Calculated properties

r²SCAN run on filled skutterudite LaP12Ru4, -2.4% biaxial strain in (111), no Poisson relaxation finished: calculated E_g = 0.00 eV [observed: unstrained LaP12Ru4 (Im-3): band gap 0 eV (a metal, no gap)]
SCAN run on LiNbO3-type FeInO3 (remark: not the ground state; doubtful: it includes the strain energy of another functional's geometry) finished: E_f = -1.72 eV per atom
WC run on CoMnNiPd (space group Pmm2, no. 25), -3% biaxial strain in (001), no Poisson relaxation finished: density of states within about 0.2 eV of the Fermi energy = 0.899 states/eV per atom, ⟨v_F⟩ = 2.496 10⁵ m/s, spin polarization near the Fermi level = -32.60 %, highest spin magnetic moment among all atomic sites = 3.215 μ_B
SevenNet-l3i5 (machine-learned potential) run on AlCdInO4 (space group R3m, no. 160) (remark: without LO-TO splitting) finished: ω_max(Γ) = 653 cm⁻¹
LDA run on AlGa5N6 (space group P31m, no. 157) finished: volume = 11.3 A^3/atom
PBEsol run on rutile tin dioxide (space group P42/mnm, no. 136) finished: C33 = 409.7 GPa, C44 = 90.89 GPa, Poisson's ratio (Hill) = 0.300 [observed: C33 449 GPa (single crystal, ultrasonic pulse superposition), C44 103.1 GPa (cassiterite (rutile structure), 298 K), Poisson's ratio 0.29 (298 K)]
PBEsol run on Cd6S5Se (space group P3m1, no. 156) finished: E_f = -0.61 eV per atom
PBE run on CdO3Zn2 (space group Imm2, no. 44), -0.75% (100) biaxial strain (remark: doubtful: the gap is so narrow that the bands may be crossed or inverted) finished: calculated E_g = 0.14 eV
PBE+D3(BJ) run on BiSbTe3, two-dimensional structure, -3% in-plane biaxial strain (remark: doubtful) finished: m_e* = 0.12 mₑ
PET-OMat-S (machine-learned potential) run on Cd5SSe5Zn (space group Cm, no. 8), +2.4% axial strain in the [010] direction finished: volume = 28.4 A^3/atom
r²SCAN run on HfLaLiO6Ti (space group F-43m, no. 216) finished: volume = 12.5 A^3/atom
LDA run on Mg2O5Zn3 (space group Cm, no. 8), +1% axial strain in the [100] direction finished: calculated E_g = 1.61 eV [observed: Zn0.6Mg0.4O (alloy, wurtzite, P63mc): optical gap 4.35 eV (film, 298 K, approximate, excitonic absorption edge, barrier layers, optical transmittance)]
GFN1-xTB (tight binding) run on C6Si5Sn (space group P31m, no. 157) finished: transverse elastic wave velocity in the polycrystal = 5.460 km/s, Debye temperature derived from elastic moduli = 797.5 K
PBE run on CoGa5Lu (space group P4/mmm, no. 123), -2% axial strain in the [001] direction finished: density of states within about 0.2 eV of the Fermi energy = 0.308 states/eV per atom, E_strain = 3.026 meV/atom, uniaxial stress (+ tensile, − compressive) = -2.800 GPa
PBEsol run on AlCoTa2 (space group Pmmm, no. 47) finished: density of states within about 0.2 eV of the Fermi energy = 0.859 states/eV per atom
PBE run on C2HfNb (space group Imma, no. 74) finished: volume = 11.8 A^3/atom
Stillinger-Weber (force field) run on Hg4SSe3 (space group Pm) finished: lowest optical phonon frequency at Γ (imaginary shown as negative) = 46.55 cm⁻¹
PBEsol run on cubic perovskite Cl3KPb finished: E_f = -1.44 eV per atom
PBEsol run on α-silicon nitride, -0.5% axial strain in the [11-20] direction finished: volume = 10.5 A^3/atom [observed: unstrained Si3N4 (P31c): volume 10.49 Å³/atom (diffraction)]
r²SCAN run on GePb3Se4, two-dimensional structure (remark: doubtful) finished: electron affinity = 2.81 eV
r2SCAN+rVV10 run on CoCuRhTa (space group Pmmm, no. 47), at 7.5 gigapascals finished: calculated E_g = 0.00 eV
r2SCAN+rVV10 run on cubic SrTiO3 (space group Pm-3m), +2% uniaxial strain along [110] finished: m_e* = 0.60 mₑ [observed: SrTiO3 (Pm-3m): electron mass 1.3 m_e (density-of-states, degenerate n-type, Schottky barrier tunnelling)]
LDA run on CrOCl, sheet finished: lattice parameter a = 3.121 Å, cell parameter along the b axis = 3.789 Å, average nearest-neighbor distance ⟨d_NN⟩ = 2.056 Å, vertical height h between the lowest and highest atoms = 5.006 Å
PBE run on Al2CdHgIn2O8 (space group Pm, no. 6) finished: volume = 12.8 A^3/atom